DFT results

When the point defect V_Te⁰ (next to 1 Bi and 2 Sc) in a sheet of ScBiSeTe2 (20-atom supercell) is calculated with HSE, the calculated HOMO-LUMO energy gap ΔE_HL is 0.644 eV.
When the (010) surface of MoSi2C3 [Imm2] (9.6 Å film) is calculated with SevenNet-l3i5 (machine-learned potential), the surface energy is 1.74 J/m^2.
We ran PET-MAD-S 1.6 (machine-learned potential) on Ti substituting for W in WMo3C4 [Imm2] (1 in 4) and found that its energy of substitution is -0.84 eV.
When orthorhombic Li2NaRbO2(100) [Pmn21, no. 31] (5.2 Å slab) is calculated with GGA-PBEsol, the ionisation energy is 2.74 eV.
We ran GGA-PBE on wurtzite AlAs(11-20) [P63mc, no. 186] (8.0 Å slab) and found that its calculated bandgap energy is 1.73 eV. In experiments on bulk AlAs (F-43m), the band gap is 2.16 eV (298 K).
When monoclinic PbHfZr2Si2O12 [C2, no. 5] is calculated with GGA-PBE, the ΔE_f is -2.58 eV atom⁻¹.
We ran r2SCAN+rVV10 on monoclinic SiGe(001) [C2/c, no. 15] (9.6 Å thick hydrogen-passivated film) (remark: doubtful: it includes the strain energy of another functional's geometry) and found that its excess energy per unit surface area vs. the bulk and free H2 molecules is 0.313 J/m^2.
We ran PET-OMat-S (machine-learned potential) on SnSi2CGe2 [Cm] and found that its ΔE_f is 0.34 eV atom⁻¹.
When orthorhombic AlIn2P2As(100) [Imm2, no. 44] (8.3 Å slab) is calculated with GGA-PBE, the calculated minimum vertical band gap is 1.459 eV.
We ran PET-OMat-S (machine-learned potential) on In4Ga4P2Sb5As [Fmm2] and found that its ΔE_f is -0.14 eV atom⁻¹.
When a neutral Nb vacancy in TiNbC [P3m1] (27-atom cell, from the pure elements) is calculated with r²SCAN, the formation energy is 4.65 eV.
We ran PBE+D3(BJ) on the point defect Nb_W in hexagonal MoWS4 [P-6m2, no. 187] (1 out of 4) and found that its unit-cell edge length a is 3.176 Å, its c-axis lattice parameter is 11.94 Å, its average nearest-neighbor distance at the 6-coordinate dopant site is 2.434 Å and its volume change per atom is 0.272 %.
When rhombohedral ZnSiSb2(11-20) [R3m, no. 160] (10.7 Å slab) is calculated with GGA-PBEsol, the density of states N(E) averaged over approximately E_F ± 0.2 eV is 0.268 states/eV per atom.
When the point defect Ga_Sn in monoclinic SnGe2O6 [C2/c, no. 15] (1 out of 4) is calculated with revPBE+D3, the total spin magnetic moment of the cell is 1 μB and the maximum local spin moment is 0.243 μB.
When a sheet of ZrF2 is calculated with HSE06@PBE, the ionisation energy is 4.42 eV.
We ran revPBE+D3(BJ) on the (010) surface of PbSn3O8 [Cmmm] (10.4 Å film) and found that its ionisation energy is 7.22 eV.
We ran PBE+D3(BJ) on a sheet of Sb2S3 [C2/m] (2 layers) and found that its calculated bandgap energy is 1.03 eV. Experiment gives bulk Sb2S3 (orthorhombic stibnite, Pnma) a band gap of 1.7 eV (single crystal, optical absorption).
We ran r²SCAN on the point defect Fe_Co in orthorhombic CoB [Pnma, no. 62] (1 out of 16) (remark: doubtful: it includes the strain energy of another functional's geometry) and found that its energy of substitution is 0.53 eV.
We ran HSE on orthorhombic InScYN3(010) [Imm2, no. 44] (4.7 Å slab) and found that its CBM depth below vacuum is 1.99 eV.
When monoclinic In2Pd5AgAu2 [Pm, no. 6] is calculated with GGA-PBEsol, the density of states N(E) averaged over approximately E_F ± 0.4 eV is 0.460 states/eV per atom and the AuAg3In–AuPd3In mixing energy (R3m endmembers as reference) is -39.09 meV per atom.
We ran GGA-PBE on the point defect V_O⁰ (site 1 of 4) in monoclinic Ti2LaKO6 [Cm, no. 8] (30-atom supercell) and found that its average outward movement of the atoms coordinating the defect site is 0.140 Å and its maximum host-atom displacement Δr_max is 0.432 Å.
We ran PBEsol+D3(BJ) on a two-dimensional crystal of Al6Te2SSe3 (remark: doubtful: it includes the strain energy of another functional's geometry) and found that its enthalpy of mixing from the two-dimensional end members Al2TeSe and Al2SSe of the same structure type is -15.1 meV per atom.
We ran DFT-LDA on a two-dimensional crystal of trigonal CuI [P3m1, no. 156] (4L) (remark: doubtful) and found that its ionisation energy is 4.98 eV. As measured, CuI (F-43m) has an ionisation energy of 5.2 eV.
We ran MS2 on the (001) surface of monoclinic HfO2 [P21/c] (7.8 Å film) (remark: doubtful: the cells may differ in a second way, such as a distortion that only some of them made, so their differences needn't come from the stated change) and found that its CBM depth below vacuum is 2.93 eV. As measured, HfO2 (phase not stated) has an electron affinity of 2.5 eV.
When the point defect Ge_Sn in cubic Sn2K2O3 (1 out of 8) is calculated with SevenNet-l3i5 (machine-learned potential), the energy of substitution is -0.05 eV.
We ran MS2 on a two-dimensional crystal of trigonal TiSSe [P3m1, no. 156] (1-layer slab) and found that its density of states N(E) averaged over approximately E_F ± 0.2 eV is 0.200 states/eV per atom.
When V3Al3Bi2Sb [C2] is calculated with AM05 (remark: doubtful: it includes the strain energy of another functional's geometry), the VAlBi–VAlSb mixing energy (P3112 endmembers as reference) is 6.925 meV per atom.
When Hg substituting for Al in V2AlC MAX phase [P63/mmc] (1 in 8) is calculated with r²SCAN, the unit-cell edge length a is 2.899 Å, the c-axis lattice parameter is 13.21 Å, the average nearest-neighbor distance at the 12-coordinate dopant site is 2.846 Å and the volume change per atom is 1.700 %.
We ran GGA-PBE on the point defect C_i⁰ in trigonal AlNbTiC [P-3m1, no. 164] (32-atom supercell) and found that its density of states N(E) averaged over approximately E_F ± 0.4 eV is 0.394 states/eV per atom.
When β-Ge3N4 is calculated with GGA-PBEsol, the bulk modulus B_0 is 187 GPa. Experimentally, Ge3N4 (P63/m) has a bulk modulus of 218 GPa (β).
When wurtzite MgO(11-20) [P63mc, no. 186] (9.9 Å slab) is calculated with vdW-DF-C09 (remark: doubtful: it includes the strain energy of another functional's geometry), the surface energy is 1.71 J/m^2. Experiment gives MgO (Fm-3m) a mean surface energy of 1.15 J/m² (surface enthalpy, heat of solution).
When 1T-PtSe2 [P-3m1] is calculated with r2SCAN+SOC, the density of states N(E) averaged over approximately E_F ± 0.4 eV is 0.210 states/eV per atom.